Computed values

When In2GeSiO7 (Cm, No. 8) (under biaxial strain of -2% in the (010) plane) is calculated with PBEsol (remark: doubtful), the orientationally averaged effective hole mass (harmonic average) is 2.066 m_0.

When Mg2GeSiN4 (Pc) (+2.25% uniaxial strain along [100], other dimensions held) is calculated with LDA, the strain energy is 5.209 meV atom⁻¹ and the stress along the uniaxial loading direction (positive for tension) is 6.930 GPa.

When Li2Pt5Zn5 (Cmm2, No. 35) (under biaxial strain of -0.5% in the (001) plane) is calculated with PBEsol, the atomic volume is 16 Å³ per atom.

We ran PET-OMat-S (machine-learned potential) on AgVOSe (Pmm2, No. 25) and found that its atomic volume is 20 Å³ per atom.

We ran SevenNet-0 (machine-learned potential) on Al4PAs3 (Amm2, No. 38) and found that its GH is 36.74 GPa, its modulus of elasticity (Hill average) is 95.08 GPa, its ν_VRH is 0.294, its HV (empirical estimate) is 5.548 GPa, its polycrystalline P-wave velocity is 6.163 km s⁻¹ and its polycrystalline transverse sound velocity is 3.330 km s⁻¹.

We ran GFN1-xTB (tight binding) on Si3CGe2 (P3m1, No. 156) (at a pressure of 8 GPa) and found that its atomic volume is 17 Å³ per atom.

We ran PBEsol on MgHf2O5 (Cmcm) (at 2.5 GPa) (remark: doubtful) and found that its electron effective mass is 0.49 m_0.

We ran PBEsol on InGaSe2 (P4/mmm, No. 123) (under biaxial strain of +1.5% in the (001) plane) and found that its atomic volume is 23 Å³ per atom.

We ran SCAN on Pt7Rh (Amm2, No. 38) (in the Ru7Rh lattice) and found that its average DOS within approximately ±0.2 eV of the Fermi level is 1.729 states/eV per atom.

When TaVSe5 (I4mm, No. 107) is calculated with PET-OMAD-S (machine-learned potential), the atomic volume is 36 Å³ per atom.

When BST50 (Fm-3m, No. 225) (ε_[110] = -0.5%, uniaxial) is calculated with r²SCAN, the density ρ is 5.597 g/cm³, the average nearest-neighbour interatomic distance is 2.138 angstrom, the shortest bond length from O to its first coordination sphere is 1.975 angstrom, the longest O–neighbour distance in the first coordination sphere is 1.981 angstrom and the avg. transverse strain εT is 0.114 %.

When face-centered cubic molybdenum is calculated with PBE, the atomic volume is 16 Å³ per atom. Measurements on Mo (Im-3m) find a volume of 15.57 Å³/atom (diffraction).

When GaAlN2 (P3m1, No. 156) is calculated with PBEsol, the orientationally averaged effective hole mass (harmonic average) is 0.676 m_0.

We ran LDA on cubic rhenium trioxide (+2% uniaxial deformation along [001], cell otherwise fixed) (remark: doubtful) and found that its average DOS within approximately ±0.2 eV of the Fermi level is 0.211 states/eV per atom.

We ran PET-OMat-S (machine-learned potential) on GeSiCSn (Pmm2) and found that its atomic volume is 19 Å³ per atom.

We ran HSE06 on HgZnS2 (P3m1, No. 156) (at a pressure of 8 GPa) and found that its calculated bandgap energy is 0.8 eV.